DFT results

With r2SCAN, we obtain for Ge5C3 in Cm a volume of 14.4 Å³ per atom.
With HSE06, we obtain for BaZrN2 in P4/nmm a theoretical smallest direct gap of 2.073 eV. In experiments on it, the smallest direct gap is 1.99 eV (298 K, diffuse reflectance).